Simulation summary

rhombohedral MoWS$_4$ in R3m, +2.25% (0001) biaxial strain, out-of-plane dimension fixed | DFT (r2SCAN) | calculated band gap 0.6 eV; vs observed: Mo0.5W0.5S2 (R3m): band gap = 2.2 eV (nanostructure, 1 layer, 295 K, scanning tunnelling spectroscopy)
MoRu2IrO8 in Cmm2 | DFT (PBE) | calculated band gap 0.0 eV
tetragonal PbZrO$_3$ (lead zirconate) in P4mm, (001) biaxial strain, ε = +2% | PW91 | calculated band gap 2.2 eV
MoTe$_2$ (molybdenum ditelluride), ultrathin sheet, uniaxial ε = +1.5% along the shortest lattice translation | LDA (VWN) | calculated band gap 0.0 eV
monoclinic Al$_8$As$_7$Sb in Pm, [010] axis strained uniaxially by +1.2% | DFT (PBEsol) | calculated band gap 1.2 eV
cubic perovskite cesium lead fluoride, [001] axis strained uniaxially by -1% | DFT (PBE) | calculated band gap 2.7 eV
aragonite-type lead carbonate, (001) biaxial strain, ε = +2% | HSE06@PBE | calculated band gap 4.9 eV; vs observed: unstrained PbCO3 (Pnma): band gap = 4.4 eV
α-cristobalite germanium dioxide | DFT (LDA) | calculated band gap 3.1 eV; vs observed: GeO2 (rutile, P42/mnm): optical gap = 5.35 eV (direct-allowed transition)